Simulation summary

According to PBE, a sheet of MoS$_{2}$ (in-plane uniaxial ε = +1.6%, ⊥ shortest lattice translation) has an IP of 5.91 eV.

According to LDA, wurtzite BeTe [No. 186] has a cell volume per atom of 21.4 Å³/atom.

Experimentally, Se (P3121) has a band gap of 1.8 eV (0 K). At the PBE level, trigonal Se shows a computed bandgap energy of 1.00 eV.

According to PBEsol, Mg$_{2}$YPO$_{2}$ [No. 139] (using the Mg$_{2}$ScPO$_{2}$ cell parameters) has a mean distance to the closest neighbouring atom of 2.147 angstrom and a ⟨d$_{NN}$⟩ (Y site, 2-fold coordination) of 2.221 angstrom.

At the LDA level, TiGa3 [Pm-3m] (on the lattice of ScGa3) shows a density of states within about 0.2 eV of the Fermi energy of 0.639 states/eV per atom and an average v$_{F}$ of 4.983 10⁵ m/s.

According to PET-OMat-S (machine-learned potential), Ba$_{2}$ZrSnO$_{6}$ [No. 123] (P4/mmm ordering, 33% unlike pairs) has an energy relative to the ordered I4/m structure of 13.94 meV/atom.

At the PBE level, H4MnO2BrCl [Cm] (remark: doubtful) shows a hole conductivity effective mass (directional harmonic mean) of 2.060 m_0.

At the PBEsol level, InGa$_{5}$N$_{3}$Sb$_{3}$ [No. 8] shows a ΔH$_{f}$ of -0.06 eV/atom.

According to optB86b-vdW, IrPd$_{2}$NiGe$_{4}$ [No. 6] (remark: doubtful: it includes the strain energy of another functional's geometry) has a ΔH$_{f}$ of -0.37 eV/atom.

According to PBEsol, TiTa$_{2}$Al$_{9}$ [No. 69] has a cell volume per atom of 15.6 Å³/atom.

At the PBEsol level, ordered W$_{0.5}$Mo$_{0.5}$N [No. 156] (+2.25% [0001] uniaxial strain, lateral dimensions fixed) shows a lowest zone-centre optic mode frequency (negative when imaginary) of 97.08 1/cm.

According to PET-OMat-S (machine-learned potential), RuSi$_{2}$ [No. 225] (using the CoSi$_{2}$ cell parameters) (remark: without LO-TO splitting) has a highest-frequency Γ mode without LO–TO splitting of 396 1/cm.

When BaZrO3 (Pm-3m) at ambient pressure is measured, the volume is 14.73 Å³/atom (diffraction). According to PBEsol, BaZrO$_{3}$ [No. 99] (under 8 GPa) has a cell volume per atom of 14.1 Å³/atom.

According to PBE, GeSi$_{6}$ [No. 160] has a lattice parameter along the a axis of 3.892 angstrom, a cell length c of 66.73 angstrom, a D$_{calc}$ of 2.744 g/cm3 and a mean distance to the closest neighbouring atom of 2.375 angstrom.

When MoP (P-6m2) is measured, the volume is 14.35 Å³/atom (diffraction). At the PBE level, MoP [No. 194] shows a cell volume per atom of 14.6 Å³/atom.

According to PBE, Zr$_{2}$N$_{2}$O [No. 11] (starting from the P21/m structure) has a ΔH$_{f}$ of -2.03 eV/atom.

At the PET-OMat-S+D3(BJ) (machine-learned potential) level, 2H-WSSe [P63mc] (+1% biaxial strain in the (0001) plane) shows a strain energy per atom of 2.868 meV/atom and an average of the two in-plane principal stresses (tension taken as positive) of 2.426 GPa.

At the HSE06+D3(BJ) level, Cd5S3SeTe [Imm2] (at 8 GPa) shows a computed E$_{g}$^dir of 1.672 eV.

According to EAM (force field), AuCu$_{2}$Pt [No. 216] has a cell volume per atom of 13.6 Å³/atom.

At the PBE level, Cd$_{2}$GeSiN$_{4}$ [No. 7] shows a D$_{calc}$ of 6.162 g/cm3, a mean distance to the closest neighbouring atom of 1.918 angstrom, a lattice parameter along the a axis of 5.400 angstrom, a b lattice parameter of 6.863 angstrom, a cell length c of 5.549 angstrom and a β angle of the conventional unit cell of 90.03 deg.

Experimentally, unstrained InN (P63mc) has a volume of 15.39 Å³/atom (diffraction). According to LDA, zinc-blende InN (uniaxial strain ε = +1% along [111]) has a cell volume per atom of 15.4 Å³/atom.

According to PBE, SnWTe4 [P-6m2] (remark: doubtful: the k-mesh, or the interpolation on it, may be too coarse) has a density of states within about 0.2 eV of the Fermi energy of 0.361 states/eV per atom.

According to r2SCAN+D3(BJ), Pt4S3Se5 [P3m1] (+2.4% biaxial strain in the (0001) plane) has a cell volume per atom of 20.0 Å³/atom.

At the PET-OMat-S (machine-learned potential) level, ordered Sc$_{0.5}$In$_{0.5}$N [No. 166] (remark: without LO-TO splitting) shows a highest-frequency Γ mode without LO–TO splitting of 545 1/cm.

At the PBEsol level, Ag$_{9}$InSnBi [No. 156] (biaxially strained by +2% in the (0001) plane) shows a density of states within about 0.4 eV of the Fermi energy of 0.342 states/eV per atom.

According to PET-OMAD-S (machine-learned potential), NiAgAl3 [P3m1] (+2.4% biaxial strain in the (0001) plane) has a cell volume per atom of 15.9 Å³/atom.

At the PBEsol level, La$_{2}$FeAlO$_{6}$ [No. 225] (remark: doubtful) shows a maximum spin magnetic moment on a single atom of 3.752 μB.

At the SevenNet-0 (machine-learned potential) level, Fe$_{2}$Co$_{3}$PtNi$_{6}$ [No. 6] shows a VRH shear modulus G of 56.77 GPa, a Young's modulus (Voigt–Reuss–Hill average) of 156.0 GPa, a VRH Poisson's ratio of 0.374, a longitudinal sound velocity v$_{l}$ (polycrystalline) of 5.253 km/s, an aggregate shear-wave velocity V$_{S}$ of 2.358 km/s and a Debye temperature Θ$_{D}$ from the average sound velocity of 352.6 K.

At the HSE06@PBE level, ordered Ge$_{0.5}$Sn$_{0.5}$O [No. 99] shows a computed bandgap energy of 1.00 eV.

At the r2SCAN level, Sn11VO24 [Pmm2] (on the lattice of Zr11VO24) (remark: doubtful) shows a density of states within about 0.4 eV of the Fermi energy of 0.090 states/eV per atom.

At the HSE06@PBE level, KNaH$_{4}$N$_{2}$ [No. 6] (under 1.5 GPa) shows a computed E$_{g}$^dir of 3.345 eV.

According to PBEsol, Hg2F [P-3m1] has a computed bandgap energy of 0.00 eV.